Calculated properties

Task: estimate the SevenNet-l3i5 (machine-learned potential) result for VGaLiS4 (space group Imma).
Answer: atomic volume 18.7 Å³/atom

Q: What does PBE give for mercuric peroxide (space group Pa-3)?
A: The atomic volume is 14.7 Å³/atom.
In experiments on HgO2 (Pbca), the volume is 14.62 Å³/atom (diffraction).

Task: estimate the PBE result for B2 NiAl (space group Pm-3m).
Answer: atomic volume 12.1 Å³/atom
In the lab, it shows a volume of 11.96 Å³/atom (diffraction).

Task: estimate the rigid-ion Morse (force field) result for ordered Ge0.5Sn0.5O2 (space group Pmn2_1).
Answer: atomic volume 10.6 Å³/atom

Task: estimate the PBE result for SnHfZn2N4 (space group Pc) (external pressure of 4 GPa).
Answer: atomic volume 13.5 Å³/atom

Task: estimate the PET-OMAD-S (machine-learned potential) result for Co2ZrSi2 (space group I4/mmm) (+1.5% uniaxial strain along [001]).
Answer: atomic volume 13.2 Å³/atom

Q: What does LAK give for ScInO3 (space group P3m1)?
A: The atomic volume is 12.1 Å³/atom.

Q: What does r²SCAN give for A15 SnZr3?
A: The atomic volume is 22.4 Å³/atom.
In experiments on it, the volume is 22.31 Å³/atom (diffraction).

Task: estimate the PW91 result for TiBi2AlO6 (space group R3).
Answer: atomic volume 12.0 Å³/atom

Q: What does PBE give for CoCu3 (space group R-3m)?
A: The atomic volume is 11.6 Å³/atom.

Task: estimate the PET-MAD-S 1.6 (machine-learned potential) result for Li6MgF8 (space group Fm-3m) (-1% biaxial strain in the (110) plane).
Answer: atomic volume 8.8 Å³/atom

Task: estimate the r²SCAN result for D023 hafnium trialuminide (external pressure of 5 GPa).
Answer: atomic volume 16.2 Å³/atom